First-principles data

Hf2WPd [P4/mmm] was studied in BEEF-vdW, where its minimum optical phonon frequency ω_min at the Γ point (imaginary modes negative) equals 92.89 cm^-1.
Fe2Pd4CuPt [Cmmm] (at 4 GPa) was studied in v2-sregTM, where its density of electronic states g(E) within roughly 0.2 eV on either side of the Fermi level equals 0.597 states/eV per atom, its spin polarisation in the vicinity of the Fermi level equals -39.73 % and its max. atomic spin moment ms equals 3.267 μ_B.
Within optB88-vdW, K2PtF4Cl2 [I4/mmm, No. 139] is found to have a me* of 0.68 m_0.
Within PET-MAD-S 1.6 (machine-learned potential), B20 nickel monosilicide [P213, No. 198] (+2.4% axial strain along [001] at fixed cross-section) is found to have a minimum optical phonon frequency ω_min at the Γ point (imaginary modes negative) of 87.93 cm^-1.
Within GGA-PBEsol, In2Al2N3P [Pmm2, No. 25] is found to have a density of electronic states g(E) within roughly 0.2 eV on either side of the Fermi level of 0.019 states/eV per atom.
PdPt5Ag2 [P2/m, No. 10] was studied in r2SCAN meta-GGA, where its V/N equals 15.6 Å3/atom.
Within r²SCAN+D3(BJ), SnGeO4 [Cmmm, No. 65] (+3% (001) biaxial strain) is found to have a calculated bandgap energy of 1.44 eV.
Within r2SCAN meta-GGA, TiAl2 [Cmmm, No. 65] (-3% (100) biaxial strain) is found to have a density of electronic states g(E) within roughly 0.2 eV on either side of the Fermi level of 0.417 states/eV per atom, an E(ε) − E(0) of 22.92 meV per atom and a mean in-plane stress (negative in compression) of -8.221 GPa.
Within rVV10, LiMnCl6 [C2/m, No. 12] is found to have a max. atomic spin moment ms of 2.695 μ_B.
Within BEEF-vdW, Al2Te5 [Cmc21, No. 36] is found to have a V/N of 36.1 Å3/atom.
Within GGA-PBEsol, TiAs [P63/mmc] (+4.5% uniaxial strain along [11-20], other dimensions held) is found to have a resistivity ρ at 300 K of 40.6 μΩ·cm.
NaS [Immm] was studied in HSE06 hybrid DFT, where its V/N equals 23.6 Å3/atom. Experimentally, NaS (R-3m) has a volume of 26.23 Å³/atom (diffraction).